DFT results

Task: estimate the SevenNet-0 (machine-learned potential) result for ordered IrGe0.25Si0.75 (R3).
Answer: bulk modulus B 224 GPa

Task: estimate the HSE06 hybrid DFT result for antiperovskite Ca3SnO (Pm-3m) (+6.75% shear strain between [001] and [110]).
Answer: calculated band-gap energy 0.2 eV

Task: estimate the rSCAN result for a nanosheet of ordered ReTe1.5S0.5 (remark: doubtful).
Answer: vacuum work function 4.4 eV

Q: What does DFT-LDA give for ordered PbZr0.5Ti0.5O3 (P4/mmm) (started as Cmmm) (remark: doubtful: it includes the strain energy of another functional's geometry)?
A: The formation energy per atom is -2.7 eV per atom.

Experiment gives unstrained PbFCl (P4/nmm) a band gap of 5.2 eV (single crystal, reflection spectroscopy).
Q: What does HSE06@PBE give for matlockite (PbFCl) (P4/nmm) (-1% biaxial strain in the (100) plane)?
A: The calculated min. direct gap is 4.532 eV.

Task: estimate the LAK result for MoSi2-type Au2Al (I4/mmm).
Answer: near-Fermi-level density of states (DOS, window half-width ≈ 0.2 eV) 0.217 states/eV per atom and Fermi-surface average of vF 12.62 10⁵ m/s

Task: estimate the GGA-PBE result for O1 V1 (R-3m) (+1% uniaxial strain along [0001], other dimensions held).
Answer: calculated band-gap energy 0.8 eV

Task: estimate the GGA-PBEsol result for Cu1 O4 Zn3 (P3m1).
Answer: near-Fermi-level density of states (DOS, window half-width ≈ 0.2 eV) 0.407 states/eV per atom, spin polarization around the Fermi energy -28.07 % and maximum spin magnetic moment on a single atom 0.192 μB